With DFT (PBE), we obtain for Al2PAs [R3m] a speed of sound (shear waves, polycrystal) of 3.803 km/s and a Debye temperature derived from elastic moduli of 447.9 K.
Calculations on gallium antimonide (GaSb) with PBEsol+D3 yield a GH of 31.71 GPa, a Hill Young's modulus EH of 79.19 GPa, a c11 of 81.85 GPa, a c12 of 37.83 GPa, a c44 of 40.50 GPa and a ν (Hill average) of 0.249. In the lab, it shows a shear modulus of 34 GPa (polycrystal, 298 K), a Young's modulus of 85 GPa (polycrystal, 298 K), a C11 of 88.4 GPa (at 298 K, from ultrasonic wave velocities), a C12 of 40.4 GPa (ZnS type, single crystal, adiabatic), a C44 of 43.3 GPa (cubic, 298 K) and a Poisson's ratio of 0.248 (isotropic average of measured elastic constants).
Calculations on antimony incorporated on the selenium sublattice (Sb(Se)) in hexagonal TaNbSe2Te2 [P-6m2] (1/8 substitution) with DFT (PBE) (remark: doubtful: it includes the strain energy of another functional's geometry) yield a ΔE_sub of 1.75 eV.
Calculations on TaGa2Ag [Fmmm] with MACE-MPA-0 (machine-learned potential) yield a V/N of 16.9 Å3/atom.